compound  symmetry  system  observed  theory  remark  result
BeTe  F4̄3m  -  band gap = 2.8 eV (zinc blende, 300 K, indirect, optical reflection)  GW (G0W0 from PBE)  -  calculated Eg 2.8 eV
wurtzite BP  P6₃mc  +2% biaxial strain in the (0001) plane, other dimensions held  -  PET-OMAD-S (machine-learned potential)  -  E_strain 12.06 meV per atom; direction-averaged in-plane stress σip (positive for tension) 8.007 GPa
TaTiW₂  P4mm  -  -  PET-OMat-S (machine-learned potential)  without LO-TO splitting  highest Γ-point phonon frequency 258 cm^-1
F₆NaP  Fm3̄m  +1.5% biaxial strain in the (001) plane  -  PBEsol  -  E_strain 0.448 meV per atom; direction-averaged in-plane stress σip (positive for tension) 0.797 GPa
hexagonal Cl₃La  -  -  -  PET-OMAD-S (machine-learned potential)  -  volume 27 A^3/atom
fluorite-type O₂Sn  -  -  O2Sn (cassiterite, P42/mnm): density = 6.99 g/cm³ (pure material)  PBEsol  -  density 7.593 g/cc; mean nearest-neighbor separation 2.204 Å; lattice constant a 5.090 Å; smallest separation between any tin atom and another atom 2.204 Å
B₂VZr  P4/mmm  -  -  PBE  -  density of states within about 0.2 eV of the Fermi energy 0.390 states/eV per atom; mean Fermi speed 6.095 10⁵ m/s
TiNiSi  F-43m  -  -  PBEsol  -  me* 0.85 m0
InGaB2N4  I-4  -  -  PBEsol  -  lowest Γ-point phonon frequency excluding acoustic modes (imaginary reported as negative) 207.2 cm^-1; average κL at 300 K 36.33 W/mK; κL perpendicular to c at 300 K 38.87 W/mK; average lattice thermal conductivity of the isotopically pure crystal at 300 K 37.17 W/mK; orientationally averaged electronic relative permittivity εr,∞ 6.228; polarization-averaged long-wavelength refractive index 2.496
AsBaBiMg₂  C2/m  -  -  PBEsol  -  calculated Eg 0.7 eV
Co2ZrSi2  I4/mmm  -  -  PBEsol  -  density 6.698 g/cc; mean nearest-neighbor separation 2.350 Å; lattice constant a 3.705 Å; cell length c 9.584 Å; average of the 16 shortest interatomic distances from the Zr site 2.949 Å
rutile MgF2  P42/mnm  at 2 GPa  MgF2 (P42/mnm) at ambient pressure: thermal conductivity = 15 W/(m K) (293 K), thermal conductivity = 21 W/(m K) (single crystal, in the basal plane); MgF2 (rutile, P42/mnm) at ambient pressure: thermal conductivity = 21 W/(m K) (single crystal, along c, 300 K)  PBEsol  -  lowest Γ-point phonon frequency excluding acoustic modes (imaginary reported as negative) 73.83 cm^-1; average κL at 300 K 20.96 W/mK; κL perpendicular to c at 300 K 17.48 W/mK; κph ∥ c at 300 K 27.91 W/mK; average lattice thermal conductivity of the isotopically pure crystal at 300 K 21.24 W/mK
fluorite CaF₂  -  +4.5% biaxial strain in the (001) plane  unstrained CaF2 (Fm-3m): volume = 13.58 Å³/atom (diffraction)  PET-OMat-S (machine-learned potential)  -  volume 15 A^3/atom
kotulskite (PdTe)  P63/mmc  -  -  rev-vdW-DF2  -  density of states within about 0.2 eV of the Fermi energy 0.505 states/eV per atom; mean Fermi speed 5.746 10⁵ m/s
A15 SnV₃  Pm3̄n  -  -  r²SCAN  without LO-TO splitting  highest Γ-point phonon frequency 262 cm^-1
cubic Laves phase W₂Zr  -  -  density = 14.31 g/cm³ (Cu2Mg type), a = 7.621 Å (C15)  PBEsol  -  density 13.98 g/cc; mean nearest-neighbor separation 2.835 Å; lattice constant a 7.583 Å; average of the 6 shortest interatomic distances from the W site 2.681 Å
Sm-type Li  -  -  Li (Im-3m): Debye temperature = 344 K (calorimetric, limit T to 0 K)  PET-OMAD-S (machine-learned potential)  -  Debye temperature (elastic) 356.2 K
CuO₂Y  R3̄m  on the lattice of ScCuO2  -  PBEsol  -  calculated smallest valence-to-conduction band gap at the same k-point 2.349 eV
AsGa  -  +2.4% biaxial strain in the (001) plane, other dimensions held  unstrained AsGa (zincblende, F-43m): band gap = 1.43 eV  r²SCAN  -  calculated Eg 0.5 eV
rhombohedral GeTe  -  +2% biaxial strain in the (0001) plane  -  B3LYP  -  calculated smallest valence-to-conduction band gap at the same k-point 1.569 eV
zinc-blende CdTe  F-43m  +3% uniaxial strain along [001]  unstrained CdTe (F-43m): volume = 34.01 Å³/atom (diffraction)  Stillinger-Weber (force field)  -  volume 35 A^3/atom
AlLi₂Rh  F4̄3m  on the lattice of Li2AgAl  -  PBEsol  -  calculated Eg 0.0 eV
Al₃Mo₂  I4/mmm  -  -  PET-OMat-S (machine-learned potential)  without LO-TO splitting  highest Γ-point phonon frequency 369 cm^-1
Cd₃Se₄Sn  P4/mmm  -  -  LAK  -  density of states within about 0.2 eV of the Fermi energy 0.103 states/eV per atom